Formula; Space group; Functional; Volume [Å³ per atom]; measured
AuIr5; Cmmm, orthorhombic; CHGNet 0.3.0 (machine-learned potential); 15.2; -
tetragonal pentaerythritol (C5H12O4); -; r2SCAN+rVV10; 7.2; volume = 7.49 Å³/atom (15 K, diffraction)